DFT results

Ga2AlAs3 in Cc, monoclinic by PET-OMat-S (machine-learned potential) => volume per atom 23.7 Å³/atom
Ta3Si5 in P4/mmm, tetragonal, P = 10 GPa by PBEsol => computed bandgap energy 0.00 eV
In2Al2AsSb3 in Pmm2, orthorhombic, ε_biax = -0.8% in the (100) plane by PBEsol => conduction-band effective mass 0.05 mₑ
lanthanum gallate (LaGaO3) in Imma, orthorhombic, uniaxial strain ε = +1.5% along [001] by MACE-MPA-0+D3(BJ) (machine-learned potential) => volume per atom 12.0 Å³/atom [experiment: unstrained LaGaO3 (Pnma): volume = 11.74 Å³/atom (diffraction)]
ordered MgSe0.25Te0.75 in P-4m2, tetragonal by PBEsol => Debye temperature from elastic constants 193.5 K
bismuth antimonate (BiSbO4) in P-4m2, tetragonal, P = 15 GPa by LDA => volume per atom 11.4 Å³/atom [experiment: BiSbO4 (C2/c) at ambient pressure: volume = 12.86 Å³/atom (293 K, diffraction)]
ordered WSe1.75S0.25, 2D sheet by PET-OMat-S (machine-learned potential) => formation energy from the elements -0.59 eV atom⁻¹
CoPdNi2Si8 in Cm by r2SCAN => volume per atom 13.5 Å³/atom
CoNiCu2 in Pmm2, +1% uniaxial strain along [001] by PET-OMat-S (machine-learned potential) => strain energy E_s 0.714 meV per atom, tension-positive uniaxial stress 2.010 GPa
ordered Ti0.5Hf0.5C in P63mc, hexagonal by PET-OMat-S (machine-learned potential) (remark: without LO-TO splitting) => ω_max(Γ) 695 cm⁻¹
Y2ScAsN4 in Pmm2, orthorhombic, P = 2 GPa by PBE => volume per atom 15.4 Å³/atom
KAg2SbS4 in I-42m, tetragonal by PBE (remark: without LO-TO splitting) => ω_max(Γ) 351 cm⁻¹
Mo4S3Se2Te3 in Pm, monoclinic, ε_biax = +3% in the (001) plane by GLLB-SC => m_h* (harmonic average over directions) 0.939 mₑ
Sr2BN2Cl in R-3m, rhombohedral, with the lattice vectors of Sr2BN2Br by PBEsol => lowest zone-center optical phonon frequency (negative if imaginary) 50.10 cm⁻¹, orientationally averaged electronic relative permittivity ε_r,∞ 3.419, static refractive index n(0) averaged over directions 1.849, linear birefringence (e-ray index minus o-ray index) 0.070
CsKCrF6 in F-43m, cubic by PW91 => net spin moment 0.22 μB/atom
Li2ZrN2 in P-3m1 by PBEsol => c33 205.6 GPa, c44 108.4 GPa, VRH Poisson's ratio 0.169, polycrystalline P-wave velocity 8.233 km/s, transverse sound velocity v_t of the polycrystalline aggregate 5.198 km/s, Debye temperature from elastic constants 790.9 K
TiVO4 in I-4m2, tetragonal by LDA => N(E) within ~0.2 eV of E_F 0.512 states/eV per atom, spin polarization around the Fermi energy 81.05 %, largest on-site spin moment 0.752 μ_B
Fe2PtNi in P4mm, +3% uniaxial strain along [001] by PBEsol => cell parameter a 2.586 Å, lattice parameter c 22.10 Å, density ρ 12.32 g/cm3, mean nearest-neighbor separation 2.536 Å, shortest bond length from Fe to its first coordination sphere 2.511 Å, maximum first-shell bond length around iron 2.681 Å
WPtS4 in P2/m, monoclinic by LDA => volume per atom 17.5 Å³/atom
ordered GaP0.375As0.625 in P2, monoclinic by PBEsol => volume per atom 21.6 Å³/atom
K2TaNbO6 in R3m by HSE06@PBE => computed bandgap energy 3.85 eV [experiment: KTa0.5Nb0.5O3 (alloy): band gap = 3.6 eV]
vacancy-ordered double perovskite Cs2SnCl6 in Fm-3m by PBE => volume per atom 34.4 Å³/atom [experiment: volume = 30.97 Å³/atom (diffraction)]
Hf2MoTiS8, 2D sheet by PBEsol => computed bandgap energy 0.00 eV
CsInMoWO8 in P3m1, trigonal by RPBE => volume per atom 23.3 Å³/atom